Crystal & Space group & System & measured & Method & Remark & Result \\
\hline
wurtzite CdTe & P63mc & - & CdTe (F-43m): shear modulus = 14.2 GPa; CdTe (zincblende, F-43m): Young's modulus = 37 GPa & r²SCAN & - & shear modulus (Hill average) 13.62 GPa; Young's modulus (Hill average) 36.73 GPa; elastic constant C11 59.63 GPa; elastic constant C12 33.32 GPa; elastic constant C13 27.07 GPa; elastic constant C33 69.98 GPa \\
monoclinic PbSe & C2/m & - & PbSe (NaCl type, Fm-3m): density = 8.274 g/cm³ (300 K) & rVV10 & - & lattice constant a 7.356 Å; lattice constant b 4.250 Å; lattice constant c 8.674 Å; density 7.313 g/cm³; mean distance to the nearest neighbour 2.865 Å; mean distance from Pb to its 3 nearest neighbours 2.865 Å \\
SnHgS2 & R-3m & (11-20) surface, 7.3 Å film & - & rMS-RPBEl & doubtful: it includes the strain energy of another functional's geometry & surface energy 0.1 J/m2 \\
tetragonal Ba3Mg2Zn & P4/mmm & (1 1 0) surface, 11.6 Å film & - & HSEsol & - & theoretical band gap 0.0 eV \\
monoclinic In5Al3PSb7 & Pm & neutral Sb vacancy (site 2 of 7), 32-atom cell, from the pure elements & - & HSE & doubtful: it includes the strain energy of another functional's geometry & formation energy 3.0 eV \\
FeIr3 & Pm-3m & Sn substituting for Fe, 1 in 8 & - & GGA-PBEsol & doubtful: differences from other cells or methods may come from unequal k-meshes, smearings or other settings & density of states within about 0.4 eV of the Fermi level 1.136 states/eV per atom; spin polarisation near the Fermi level 9.06 %; net spin moment of the cell 2.05 μB; largest spin moment on one atom 2.400 μB \\
Zr2Br3Cl3 & P-62m & F substituting for Cl, 1 in 9 & - & PBE0-1/3 & - & theoretical gap between filled and empty levels 2.387 eV \\
rhombohedral MgCd2HgTe4 & R3m & - & - & HSE & - & theoretical band gap 1.1 eV \\
Ca5GaGe2 & I4/mcm & - & - & rVV10 & doubtful: the average over energy may be far from the value at the Fermi level itself, and can even change the other way & density of states within about 0.4 eV of the Fermi level 0.663 states/eV per atom \\
hexagonal Ba3AlN3 & P63/m & (0001) surface, 11.1 Å film & - & HSE & - & electron affinity 1.8 eV \\
monoclinic YClBr2 & C2/m & atomically thin sheet, 5 layers & - & HISS & - & electron affinity 3.1 eV \\
monoclinic Rh2CuAl8 & C2/m & neutral Cu-on-Rh antisite defect, 33-atom cell, from the pure elements & - & optB86b-vdW & doubtful: it includes the strain energy of another functional's geometry & formation energy 1.9 eV \\
orthorhombic Ba2Sc2O5 & Pbam & S substituting for O (site 2 of 3), 1 in 20 & - & N12-SX & - & theoretical widest gap near the Fermi level 3.729 eV; theoretical gap between filled and empty levels 3.729 eV \\
cubic Ti6Ga2Se & Fm-3m & - & - & HSE & - & lattice constant a 8.588 Å; density 5.302 g/cm³; mean distance to the nearest neighbour 2.541 Å; mean distance from Ga to its 12 nearest neighbours 3.047 Å \\
Cr3Ir & Pm-3n & Pt substituting for Ir, 1 in 8 & - & HSE & - & substitution energy 0.4 eV \\
Al8PAs5Sb2 & Pm & neutral Al vacancy (site 8 of 8), 48-atom cell & - & r²SCAN & doubtful: a missing or small moment may come from starting with too little spin, or none & theoretical widest gap near the Fermi level 1.230 eV; theoretical gap between filled and empty levels 0.000 eV \\
tetragonal Ta2Nb & I4/mmm & (1 0 0) surface, 6.6 Å film & - & HSE & - & theoretical band gap 0.0 eV \\
B3Si & Imma & Bi substituting for Si (site 1 of 2), 1 in 16 & - & r²SCAN & - & lattice constant a 8.446 Å; lattice constant b 12.65 Å; lattice constant c 6.234 Å; mean distance from the doped site to its 2 nearest neighbours 2.207 Å; change in volume per atom 2.233 % \\
rhombohedral InGa2Al4N7 & R3m & - & - & DFT-LDA & - & theoretical widest gap near the Fermi level 1.368 eV; theoretical gap between filled and empty levels 1.368 eV \\
tetragonal TaPd2Cu & I4/mmm & - & - & r²SCAN & - & lattice constant a 3.866 Å; lattice constant c 7.768 Å \\
O'3-NaNiO2 & C2/m & (1 0 0) surface, 5.0 Å film & - & DFT-LDA & - & theoretical band gap 0.2 eV \\
tetragonal MoOBr4 & I4 & - & - & mBEEF & - & theoretical widest gap near the Fermi level 0.819 eV; theoretical gap between filled and empty levels 0.819 eV \\
monoclinic HgCoC4N4S4 & C2 & - & - & r²SCAN & - & largest spin moment on one atom 2.488 μB \\
3R β-CuCNS & R3m & Se substituting for C, 12.5% Se & undoped CuCNS (beta, hexagonal (rhombohedral), R3m): band gap = 3.6 eV (powder, UV-visible absorption) & HSE & - & theoretical widest gap near the Fermi level 1.704 eV; theoretical gap between filled and empty levels 1.441 eV \\